Computed values

Formula & Space group & Theory & Electronic dielectric permittivity εel (r2SCAN meta-GGA) & experiment \\
\hline
GaAlB2O6 & C2/c & DFT (r2SCAN) & 3.31 & - \\
Cs2Rb6AuTl6In5 & R-3 & DFT (r2SCAN) & 10.92 & - \\
Rb3MnGa2O10H4 & P2 & DFT (r2SCAN) & 2.69 & - \\
BeO (beryllia) & I41md & DFT (r2SCAN) & 2.82 & BeO (P63mc): electronic permittivity 2.95 (square of refractive index) \\
cubic aluminum nitride & F-43m & DFT (r2SCAN) & 4.26 & electronic permittivity 4.2 (zinc blende) \\
ordered ZnSe0.5S0.5 & I-42d & DFT (r2SCAN) & 5.91 & - \\
zavaritskite (bismuth oxide fluoride) & P4/nmm & DFT (r2SCAN) & 4.57 & - \\
Al2O3 & Cmc21 & DFT (r2SCAN) & 2.44 & Al2O3 (amorphous): electronic permittivity 3.2 \\
SbAsTe2Se & Pnma & DFT (r2SCAN) & 22.27 & - \\
γ-cesium lead triiodide & - & DFT (r2SCAN) & 4.98 & - \\
CsPaSe3 & Pm-3m & DFT (r2SCAN) & 8.86 & - \\
KSbS2 & C2/c & DFT (r2SCAN) & 5.32 & - \\
MgSe (magnesium selenide) & P4222 & DFT (r2SCAN) & 4.10 & MgSe (rock-salt, Fm-3m): electronic permittivity 5.95 \\
YAl3O6 & C2/c & DFT (r2SCAN) & 3.26 & - \\
rock-salt barium monoxide & - & DFT (r2SCAN) & 3.88 & electronic permittivity 3.83 \\
Bi2Ba4Te & I-42d & DFT (r2SCAN) & 8.87 & - \\